We ran HISS on the (010) surface of NbVO5 [P21/m] (5.5 Å film) and found that its calculated band gap is 4.58 eV.
We ran DFT (PBEsol) on a slab cut parallel to the (001) plane of Sr$_{2}$SbBr (t$_{film}$ ≈ 10 Å, surface ∥ parent {100}_cubic, outermost Sb → P) and found that its calculated band gap is 1.04 eV.
We ran HSE06 hybrid DFT on the InAl$_{5}$(110) surface [P4/mmm, No. 123] (d$_{slab}$ = 8.3 Å) and found that its calculated band gap is 0.00 eV.
We ran HSEsol on a slab cut parallel to the (100) plane of YPdAs (slab thickness of about 14 Å, indexed in the ordered cell, Y atoms nearest the surface replaced with Lu) and found that its calculated band gap is 0.00 eV.
When BeCd$_{4}$S$_{5}$ [I$\bar{4}$, No. 82] is calculated with evGW0@r2SCAN, the calculated band gap is 2.80 eV.
We ran HISS on the SrTeO$_{4}$(010) surface [P2/c, No. 13] (d$_{slab}$ = 6.0 Å) and found that its calculated band gap is 4.86 eV.
When the (001) surface of YScO3 [Pnma] (8.1 Å film) is calculated with TM, the calculated band gap is 3.47 eV. As measured, YScO3 (amorphous) has a band gap of 6.0 eV (film).
When Rb$_{2}$K$_{2}$Mg$_{4}$BiSb$_{3}$ [I4mm, No. 107] is calculated with PBEsol0, the calculated band gap is 2.14 eV.
We ran HISS on a slab cut parallel to the (100) plane of Ni$_{5}$Ge (film thickness ~11 Å) and found that its calculated band gap is 0.00 eV.
When the (11-20) surface of AgInTe2 [P3m1] (9.1 Å film) is calculated with DFT-LDA, the calculated band gap is 0.83 eV. As measured, bulk AgInTe2 (I-42d) has a band gap of 1.03 eV.
When CaMn2Bi2 [P21/m] is calculated with PBEsol+SOC (remark: not the ground state), the calculated band gap is 0.00 eV.
We ran r2SCAN meta-GGA on the Cs$_{2}$TiF$_{4}$Cl$_{2}$(010) surface [C2/m, No. 12] (d$_{slab}$ = 6.9 Å) and found that its calculated band gap is 3.87 eV.
When In$_{2}$Ga$_{2}$S$_{3}$Se [Cm, No. 8] is calculated with HSE06@PBE, the calculated band gap is 1.74 eV.
We ran HSE12 on the Cr$_{2}$AgS$_{4}$(001) surface [C2/m, No. 12] (d$_{slab}$ = 15.8 Å) and found that its calculated band gap is 0.00 eV.
When Sr$_{2}$AlGeP [P2$_{1}$/m, No. 11] is calculated with HSE06 hybrid DFT, the calculated band gap is 0.72 eV.
We ran DFT (PBEsol) on AlIn$_{4}$GaP$_{4}$As$_{2}$ [Cm, No. 8] and found that its calculated band gap is 0.52 eV.
When a freestanding sheet of MnS$_{2}$O$_{6}$F$_{2}$ [P$\bar{3}$, No. 147] (2L) is calculated with HSE06+D3(BJ), the calculated band gap is 6.24 eV.
When the (010) surface of BaCu2Al [Pmmn] (13.9 Å film) is calculated with TM, the calculated band gap is 0.00 eV.
We ran MGGAC on the MgHfZrPd(110) surface [P4mm, No. 99] (d$_{slab}$ = 13.8 Å) and found that its calculated band gap is 0.00 eV.
We ran HSE06 hybrid DFT on the BaZnIn$_{4}$(110) surface [Cmcm, No. 63] (d$_{slab}$ = 13.5 Å) and found that its calculated band gap is 0.00 eV.
We ran DFT (PBEsol) on the WCo$_{4}$Al(10$\bar{1}$0) surface [P$\bar{3}$m1, No. 164] (d$_{slab}$ = 12.0 Å) and found that its calculated band gap is 0.00 eV.
We ran HSE06 hybrid DFT on the AgZn$_{4}$(110) surface [C2/m, No. 12] (d$_{slab}$ = 10.5 Å) and found that its calculated band gap is 0.00 eV.
When the (100) surface of Ta8Pd [I4/mmm] (19.3 Å film) is calculated with HSE06 hybrid DFT, the calculated band gap is 0.00 eV.
We ran HSE06 hybrid DFT on the WNi$_{3}$(10$\bar{1}$0) surface [P6$_{3}$/mmc, No. 194] (d$_{slab}$ = 8.7 Å) and found that its calculated band gap is 0.00 eV.
We ran DFT (PBEsol) on the La$_{3}$Co(100) surface [Pnma, No. 62] (d$_{slab}$ = 10.4 Å) and found that its calculated band gap is 0.00 eV. In the lab, bulk La3Co (D0_11, Pnma) shows a band gap of 0 eV (a metal, no gap).
We ran HSEsol on HfTaSi [I4/mmm] and found that its calculated band gap is 0.00 eV.
We ran DFT (PBEsol) on Co$_{5}$Pt$_{6}$Cu [Cmmm, No. 65] and found that its calculated band gap is 0.00 eV.
When GaAlInN$_{3}$ [Cc, No. 9] is calculated with GW (G0W0@HSE06), the calculated band gap is 2.87 eV.
We ran HISS on Y3Ru2Ni [P4/mmm] and found that its calculated band gap is 0.00 eV.
We ran DFT-LDA on CoNi2Zn [I4/mmm] and found that its calculated band gap is 0.00 eV.
When the (110) surface of Ti3Ru [Fm-3m] (8.8 Å film) is calculated with BEEF-vdW, the calculated band gap is 0.00 eV.
We ran r2SCAN meta-GGA on the ordered InAs$_{0.8}$Sb$_{0.2}$(100) surface [Imm2, No. 44] (d$_{slab}$ = 4.4 Å) and found that its calculated band gap is 1.73 eV.